CoNiSi4 (space group Pmmn) was studied in r2SCAN, where its cell parameter a equals 3.763 angstrom, its length of lattice vector b equals 5.344 angstrom, its unit cell dimension c equals 7.536 angstrom, its crystal density equals 5.039 g/cm^3, its avg. NN distance rNN equals 2.290 angstrom and its shortest Co nearest-neighbour distance equals 2.276 angstrom.
Within PBEsol+SOC, Ba₂RuBiO₆ (space group Fm3̄m) (remark: not the ground state) is found to have a total magnetic moment per atom of 0.3 Bohr magnetons per atom.
hcp Cu (space group P6₃/mmc) was studied in M11-L, where its electronic DOS in a window of about ±0.2 eV centered on the Fermi energy equals 0.280 states/eV per atom and its average vF equals 11.67 10⁵ m/s.
When CuInS2 (I-42d) is measured, the formation enthalpy is -221.7 kJ/mol. Within MS2, CuAu-ordered CuInS2 (space group P-4m2) is found to have a ΔEf of -0.5 eV/atom.
SrGeSb₂O₈ (space group C2/m) was studied in PBEsol, where its Debye temperature (elastic) equals 329.3 K.
In experiments on unstrained ZnO (zinc blende, F-43m), the band gap is 3.27 eV. Within HSE06, ZnO (space group F-43m) (+3.38% shear strain between [110] and [001]) is found to have a computed Eg of 2.4 eV.
BaSr₃O₃ (space group Imm2) ((001)-plane biaxial strain: -1%) was studied in HSE06, where its volume per atom equals 28 Å³/atom.
HfTa2SiC4 (space group P3m1) was studied in LAK, where its volume per atom equals 14 Å³/atom.